Simulation summary

crystal	space group	system	functional	remark	result	experimental value
CeTh7O16	R-3m	-	r²SCAN	-	mean atomic volume 14.5 Å³ per atom	-
Al4InNa3Rb8F24	No. 221	-	r²SCAN	-	formation energy from the elements -3.36 eV/atom	-
cadmium beryllium telluride CdBe4Te5	No. 36	-	r2SCAN+rVV10	-	magnetization M 0.00 μB per atom	-
ruthenium niobium oxide Ru7Nb3O20	No. 13	-	r²SCAN	-	mean atomic volume 10.8 Å³ per atom	-
intermetallic NiPt	No. 6	-	r²SCAN	the magnetic order is undecided	magnetization M 0.60 μB per atom	NiPt (disordered, Fm-3m): saturation moment per atom 0.25 μB (disordered, vibrating sample magnetometer)
zirconium iron nitride Zr3FeN	No. 63	-	r²SCAN	-	magnetization M 0.00 μB per atom	-
(11-21)-oriented intermetallic Nb5WOs2 surface	No. 152	-	r²SCAN	-	surface energy γ 3.06 J m-2	-
cobalt gold germanide Co18Au20Ge3	No. 139	-	r²SCAN	-	mass per unit volume 14.49 g/cc; decomposition energy ΔEd (compound minus competing phases) 36 meV atom⁻¹; cohesive energy per atom 4.01 eV/atom; total density of states (TDOS) at EF 0.51 per eV per atom	-
Zr5Hf2B4N4	No. 160	-	r²SCAN	the magnetic order is undecided	magnetization M 0.04 μB per atom	-
Bi2Sb2SiO8	Pcca	(310) surface	r²SCAN	may be polar	surface energy γ 0.56 J m-2	-
ordered Nd2YMgO5Br0.25Cl0.75	No. 1	-	HSE06	4f levels left out	calculated Eg^dir 5.45 eV	-
MnBi3Ge2O11	No. 48	-	r²SCAN	-	magnetization M 0.00 μB per atom	-
ordered HgAl2Ge0.5Si0.5As4	No. 5	-	r2SCAN+rVV10	-	mean atomic volume 23.4 Å³ per atom	-
yttrium bismuth sulfide Y4BiS2	No. 63	neutral Vac_S	r2SCAN+rVV10	-	net magnetic moment of the vacancy supercell relative to the pristine supercell 0.00 μB	-
praseodymium aluminum carbide PrAl3C3	No. 187	-	r²SCAN	-	shear modulus G 119 GPa; elastic modulus 284 GPa	-
WMo2Se6	Cmcm	-	r²SCAN	-	magnetization M 0.00 μB per atom	-
beta-MgSO4	-	-	r²SCAN	-	mean atomic volume 11.4 Å³ per atom	volume 11.39 Å³/atom (300 K, diffraction)
RbSiF5	Cm	(001) surface	r2SCAN+rVV10	-	surface energy γ 0.04 J m-2	-
Mn2Os3Si	Immm	(010) surface	r²SCAN	-	surface energy γ 2.66 J m-2	-
bismuth scandium tantalum oxide BiSc2TaO8	No. 44	-	r2SCAN+rVV10	-	mass per unit volume 6.83 g/cc; cohesive energy per atom 6.35 eV/atom	-
titanium germanide Ti3Ge	No. 82	(100) surface plane	r²SCAN	-	surface energy γ 1.89 J m-2	-
aluminum tungsten oxide Al2WO6	No. 162	-	r²SCAN	-	electronic contribution to the dielectric constant from r2SCAN 4.84	-
thorium mercury telluride Th2HgTe	No. 225	-	r2SCAN+rVV10	-	formation energy from the elements -0.61 eV/atom	-
Mg11GaSe8S4	P1	-	HSEsol	-	calculated energy gap 1.56 eV	-